Compound & Space group & System & Theory & Remark & Result & observed \\
\hline
monoclinic Zn7S6Te & Cm & neutral S vacancy (V_{S}) (site 1 of 6), 42-atom host supercell & r2SCAN & - & computed maximum bandgap in the neighbourhood of the Fermi energy 1.492 eV; computed electronic gap between occupied and empty levels 1.492 eV & - \\
orthorhombic CdHg4Zn3Te8 & Cmm2 & - & HSE06 & - & computed maximum bandgap in the neighbourhood of the Fermi energy 0.841 eV; computed electronic gap between occupied and empty levels 0.841 eV & - \\
Cs2La2SSe3 & P3m1 & As substituting for Se (site 2 of 3), 16.7% As & r2SCAN+D3(BJ)-ATM & - & computed maximum bandgap in the neighbourhood of the Fermi energy 1.167 eV; computed electronic gap between occupied and empty levels 0.000 eV & - \\
monoclinic PbMn2I6 & C2/m & neutral Pb on the I site (Pb_{I}) (next to 1 Mn and 2 Pb), 36-atom host supercell & HSE06+D3(BJ) & - & computed maximum bandgap in the neighbourhood of the Fermi energy 1.110 eV; computed electronic gap between occupied and empty levels 1.110 eV; total magnetic moment per cell 39 μB; highest spin magnetic moment among all atomic sites 4.551 μB & - \\
Na2CaZn2O4 & C2/m & neutral O vacancy (next to 1 Zn), 27-atom cell & HSE06 & - & computed maximum bandgap in the neighbourhood of the Fermi energy 2.402 eV; computed electronic gap between occupied and empty levels 2.402 eV & - \\
triclinic SrAs2S4 & P1 & - & HSE06 & - & computed maximum bandgap in the neighbourhood of the Fermi energy 2.178 eV; computed electronic gap between occupied and empty levels 2.178 eV & - \\
chalcopyrite AgGaS2 & I-42d & P substituting for Ag, 1 in 10 & r2SCAN+rVV10+SOC & - & computed maximum bandgap in the neighbourhood of the Fermi energy 0.979 eV; computed electronic gap between occupied and empty levels 0.979 eV & undoped AgGaS2 (I-42d): band gap = 2.73 eV \\
Cd6SeTe5 & C2 & Cl substituting for Te (site 2 of 3), 1 in 15 & r2SCAN & - & computed maximum bandgap in the neighbourhood of the Fermi energy 0.458 eV; computed electronic gap between occupied and empty levels 0.000 eV & - \\
tetragonal Cd2ZnSeTe2 & I-4m2 & neutral Te on the Se site (Te_{Se}), 30-atom host supercell & HSE06 & - & computed maximum bandgap in the neighbourhood of the Fermi energy 1.575 eV; computed electronic gap between occupied and empty levels 1.575 eV & - \\
trigonal Sr3Ti2SnO9 & P-3m1 & Zr at the Ti position (Zr_{Ti}), 1 out of 4 & HSE06 & - & computed maximum bandgap in the neighbourhood of the Fermi energy 4.193 eV; computed electronic gap between occupied and empty levels 4.193 eV & - \\
monoclinic ordered Mg0.125Zn0.875O & C2/m & Ni at the Zn position (Ni_{Zn}) (site 1 of 4), 1 out of 21 & PBEsol & - & computed maximum bandgap in the neighbourhood of the Fermi energy 0.637 eV; computed electronic gap between occupied and empty levels 0.637 eV & - \\
half-Heusler ZrNiGe & - & P at the Ge position (P_{Ge}), 1 out of 8 & r2SCAN & - & computed maximum bandgap in the neighbourhood of the Fermi energy 0.849 eV; computed electronic gap between occupied and empty levels 0.000 eV & - \\
β-TeO3 & - & Ta at the Te position (Ta_{Te}), Ta doping level: 12.5% & mBEEF & - & computed maximum bandgap in the neighbourhood of the Fermi energy 1.914 eV; computed electronic gap between occupied and empty levels 0.000 eV & undoped TeO3 (VF3-type rhombohedral (phase I, beta-TeO3), R-3c): band gap = 3.25 eV (powder) \\
GeS2 & I-42d & - & AM05 & - & computed maximum bandgap in the neighbourhood of the Fermi energy 2.682 eV; computed electronic gap between occupied and empty levels 2.682 eV & GeS2 (amorphous, glass): optical gap = 3.2 eV (approximate) \\
wurtzite-derived Mg2PN3 & - & Cd at the P position (Cd_{P}), Cd doping level: 25% & PBEsol & - & computed maximum bandgap in the neighbourhood of the Fermi energy 2.525 eV; computed electronic gap between occupied and empty levels 0.000 eV & undoped Mg2PN3 (Cmc21): optical gap = 5.0 eV (at an unstated temperature, by diffuse reflectance spectroscopy) \\
spinel ZnGa2O4 & - & Co at the Zn position (Co_{Zn}), 1 out of 4 & HSE06 & - & computed maximum bandgap in the neighbourhood of the Fermi energy 3.286 eV; computed electronic gap between occupied and empty levels 3.286 eV; total magnetic moment per cell 3 μB; highest spin magnetic moment among all atomic sites 2.619 μB & - \\
cubic Ba2TiPbO6 & Fm-3m & N at the O position (N_{O}), 1 out of 18 & RS-DDH & - & computed maximum bandgap in the neighbourhood of the Fermi energy 0.693 eV; computed electronic gap between occupied and empty levels 0.000 eV; total magnetic moment per cell 1 μB; highest spin magnetic moment among all atomic sites 0.668 μB & - \\
Ge2OF4 & Cc & neutral F vacancy (site 1 of 4), 28-atom cell & rVV10 & - & computed maximum bandgap in the neighbourhood of the Fermi energy 2.247 eV; computed electronic gap between occupied and empty levels 0.711 eV & - \\
TiO2-II & Pbcn & Sn at the Ti position (Sn_{Ti}), 1 out of 8 & DD-RSH-CAM & - & computed maximum bandgap in the neighbourhood of the Fermi energy 4.980 eV; computed electronic gap between occupied and empty levels 4.980 eV & TiO2 (Pbcn): band gap = 3.18 eV (powder, nanostructure, valence-loss EELS and UV-VIS diffuse reflectance) \\
rhombohedral Sr3NiIrO6 & R-3c & In at the Ni position (In_{Ni}), 1 out of 4 & r2SCAN+rVV10 & - & computed maximum bandgap in the neighbourhood of the Fermi energy 1.034 eV; computed electronic gap between occupied and empty levels 0.000 eV & - \\
Ba3SrTa2O9 & P-3m1 & Se substituting for Ta, 1 in 4 & HISS & - & computed maximum bandgap in the neighbourhood of the Fermi energy 2.578 eV; computed electronic gap between occupied and empty levels 1.739 eV; total magnetic moment per cell 1 μB; highest spin magnetic moment among all atomic sites 0.165 μB & - \\
monoclinic K2AcLaS4 & P2/m & neutral Ac vacancy (V_{Ac}), 32-atom host supercell & DD-r2SCANH & - & computed maximum bandgap in the neighbourhood of the Fermi energy 2.747 eV; computed electronic gap between occupied and empty levels 0.855 eV; total magnetic moment per cell 3 μB; highest spin magnetic moment among all atomic sites 0.548 μB & - \\
stannite Cu2HgGeS4 & I-42m & Mo substituting for Ge, 1 in 5 & HSE06 & doubtful & computed maximum bandgap in the neighbourhood of the Fermi energy 0.798 eV & undoped Cu2HgGeS4 (high-temperature orthorhombic, Pmn21): band gap = 1.6 eV \\
orthorhombic SrCO3 & Imm2 & neutral O vacancy (V_{O}) (3-fold site), 30-atom host supercell & DSH & - & computed maximum bandgap in the neighbourhood of the Fermi energy 6.972 eV; computed electronic gap between occupied and empty levels 6.972 eV & - \\
monoclinic HfTiGe2O8 & Cm & - & HSE06 & - & computed maximum bandgap in the neighbourhood of the Fermi energy 4.604 eV; computed electronic gap between occupied and empty levels 4.604 eV & - \\
monoclinic In2Ga3As3Sb2 & Cm & Te at the As position (Te_{As}) (site 1 of 3), 1 out of 9 & HSE06 & - & computed maximum bandgap in the neighbourhood of the Fermi energy 0.211 eV; computed electronic gap between occupied and empty levels 0.000 eV & - \\
rhombohedral In3Al5PAs7 & R3m & - & PBEsol & doubtful: it relaxed to a cell whose proportions differ from the given one's by over 8% & computed maximum bandgap in the neighbourhood of the Fermi energy 0.591 eV; computed electronic gap between occupied and empty levels 0.591 eV & - \\
orthorhombic K3H2F & Immm & O at the F position (O_{F}), 1 out of 5 & vdW-DF-cx & - & computed maximum bandgap in the neighbourhood of the Fermi energy 3.821 eV; computed electronic gap between occupied and empty levels 0.018 eV & - \\
tetragonal FeAlO4 & I41md & neutral O vacancy (V_{O}) (next to 2 Al and 1 Fe), 36-atom host supercell & HSE06 & not the ground state & computed maximum bandgap in the neighbourhood of the Fermi energy 0.476 eV; computed electronic gap between occupied and empty levels 0.476 eV; total magnetic moment per cell 18 μB; highest spin magnetic moment among all atomic sites 3.190 μB & - \\
cubic BaSrHgSn & F-43m & - & r2SCAN & - & computed maximum bandgap in the neighbourhood of the Fermi energy 0.317 eV; computed electronic gap between occupied and empty levels 0.317 eV & - \\
monoclinic K2ScBiTe4 & P2/m & - & r2SCAN & - & computed maximum bandgap in the neighbourhood of the Fermi energy 1.781 eV; computed electronic gap between occupied and empty levels 1.781 eV & - \\
orthorhombic BaCaZnS3 & Cmcm & Hg at the Zn position (Hg_{Zn}), 1 out of 6 & WC & - & computed maximum bandgap in the neighbourhood of the Fermi energy 2.025 eV; computed electronic gap between occupied and empty levels 2.025 eV & - \\